DFT results

Within LDA, lanthanum copper silicide (LaCu2Si3) (P6/mmm, hexagonal) (remark: without LO-TO splitting) is found to have a highest zone-center phonon frequency of 360 cm⁻¹.
Within SevenNet-0 (machine-learned potential), Mg3BeN2O (P4/mmm, tetragonal) (remark: without LO-TO splitting) is found to have a highest zone-center phonon frequency of 1305 cm⁻¹.
Within LDA, Pb3SnS2Se2 (Cmmm, orthorhombic) (remark: without LO-TO splitting) is found to have a highest zone-center phonon frequency of 218 cm⁻¹.
yttrium nickel boride (YNiB2) (Amm2, orthorhombic) (uniaxially strained by +2.25% along [100]) was studied in r²SCAN (remark: without LO-TO splitting), where its highest zone-center phonon frequency equals 1020 cm⁻¹.
Within r²SCAN, AgSbTe2 (Pnma, orthorhombic) (remark: without LO-TO splitting) is found to have a highest zone-center phonon frequency of 174 cm⁻¹.
Within PET-OMAD-S (machine-learned potential), niobium nickel silicide (NbNi2Si2) (I4/mmm, tetragonal) (remark: without LO-TO splitting) is found to have a highest zone-center phonon frequency of 540 cm⁻¹.
iron nickel telluride (FeNi2Te4) (C2/m, monoclinic) (+3% equibiaxial strain in (001), other strain components zero) was studied in r²SCAN (remark: without LO-TO splitting), where its highest zone-center phonon frequency equals 200 cm⁻¹.
Within PBEsol, intermetallic Mn3FeNi2 (P4/mmm, tetragonal) (biaxially strained by -3% in the (110) plane) (remark: without LO-TO splitting) is found to have a highest zone-center phonon frequency of 310 cm⁻¹.
GaAl3As3Sb (Cm, monoclinic) (biaxially strained by -1.5% in the (100) plane) was studied in r²SCAN (remark: without LO-TO splitting), where its highest zone-center phonon frequency equals 368 cm⁻¹.
Within PBEsol, Cd2GeS4 (I-4) (remark: without LO-TO splitting) is found to have a highest zone-center phonon frequency of 378 cm⁻¹.
Within r²SCAN, ordered In0.25Al0.75Sb (I-42m, tetragonal) (biaxially strained by -2% in the (100) plane) (remark: without LO-TO splitting) is found to have a highest zone-center phonon frequency of 333 cm⁻¹.
CaCo2SiP (I4mm, tetragonal) was studied in HISS (remark: without LO-TO splitting), where its highest zone-center phonon frequency equals 420 cm⁻¹.
Within PBEsol, intermetallic TiTaCu (P4/nmm, tetragonal) (under 9 GPa pressure) (remark: without LO-TO splitting) is found to have a highest zone-center phonon frequency of 281 cm⁻¹.
TiV3C2N2 (I4/mmm) was studied in PET-MAD-S 1.6 (machine-learned potential) (remark: without LO-TO splitting), where its highest zone-center phonon frequency equals 591 cm⁻¹.
Cu2NiSiO4 (P2/m, monoclinic) (uniaxially strained by -1.6% along [001]) was studied in PBE0 (remark: without LO-TO splitting), where its highest zone-center phonon frequency equals 822 cm⁻¹.
Within PBEsol, La3SnO (Pm-3m) (remark: without LO-TO splitting) is found to have a highest zone-center phonon frequency of 363 cm⁻¹.
potassium bromide (KBr) (P4_2/mnm, tetragonal) was studied in PBEsol (remark: without LO-TO splitting), where its highest zone-center phonon frequency equals 132 cm⁻¹. In the lab, KBr (Fm-3m) shows a highest zone-centre phonon of 115 cm⁻¹ (film, far-infrared transmission).
ZrSi2C3 (I-4m2) was studied in PET-OMAD-S (machine-learned potential) (remark: without LO-TO splitting), where its highest zone-center phonon frequency equals 781 cm⁻¹.
Within r2SCAN+D3(BJ), SnPtS2Se2 (P-3m1, trigonal) (+2% equibiaxial strain in (0001), other strain components zero) (remark: without LO-TO splitting) is found to have a highest zone-center phonon frequency of 330 cm⁻¹.
Within r²SCAN, barium indium oxide (Ba3In2O6) (I4/mmm, tetragonal) (uniaxially strained by +1% along [110]) (remark: without LO-TO splitting) is found to have a highest zone-center phonon frequency of 570 cm⁻¹.
aluminum tungsten oxide (Al2WO6) (P-31m, trigonal) (biaxially strained by -1.2% in the (0001) plane) was studied in r2SCAN+D3(BJ)-ATM (remark: without LO-TO splitting), where its highest zone-center phonon frequency equals 900 cm⁻¹.
Hg2Zn2STe3 (Pm, monoclinic) (under 4 GPa pressure) was studied in PBEsol (remark: without LO-TO splitting), where its highest zone-center phonon frequency equals 273 cm⁻¹.
MgAg2GeSSe3 (Cm, monoclinic) was studied in PBEsol (remark: without LO-TO splitting), where its highest zone-center phonon frequency equals 341 cm⁻¹.
intermetallic HfZrZnIn (I4/mmm, tetragonal) was studied in PET-MAD-S 1.6 (machine-learned potential) (remark: without LO-TO splitting), where its highest zone-center phonon frequency equals 204 cm⁻¹.